{"formula": "Y4RuZn3", "sg": "P4/mmm, no. 123", "xc": "DFT (r2SCAN)", "K_0 [GPa]": 74}
{"formula": "Zr2Te4O11Br2", "sg": "P-1, no. 2", "xc": "r2SCAN+rVV10", "K_0 [GPa]": 38}
{"formula": "manganese monogermanide (MnGe)", "sg": "C2/m, no. 12", "xc": "DFT (r2SCAN)", "K_0 [GPa]": 72, "experimental value": "MnGe (cubic B20, P213): bulk modulus 106 GPa (powder, neutron diffraction under pressure)"}
{"formula": "Sr2AuGe2", "sg": "C2/m, no. 12", "xc": "DFT (r2SCAN)", "K_0 [GPa]": 47}
{"formula": "manganese metasilicate (MnSiO3)", "sg": "P2_1/c, no. 14", "xc": "r2SCAN+U", "K_0 [GPa]": 83, "experimental value": "bulk modulus 102 GPa (clinopyroxene P21/c)"}
{"formula": "Y4ZnSe3", "sg": "Pm-3m, no. 221", "xc": "DFT (r2SCAN)", "K_0 [GPa]": 76}
{"formula": "Sr5Pb3", "sg": "I4/mcm, no. 140", "xc": "DFT (r2SCAN)", "K_0 [GPa]": 26}
{"formula": "samarium selenite (Sm2(SeO3)3)", "sg": "P-1, no. 2", "xc": "DFT (r2SCAN)", "K_0 [GPa]": 42}